{"formula": "tetrataenite (NiFe)", "case": "+3% biaxial strain in the (110) plane", "xc": "DFT (LDA)", "average volume per atom [Å³ per atom]": 10.5, "measured": "unstrained NiFe (P4/mmm): volume 11.49 Å³/atom (diffraction)"}
{"formula": "Re₂FeB₂", "sg": "P4/mbm, no. 127", "xc": "DFT-PBEsol", "heat of formation [eV per atom]": -0.29}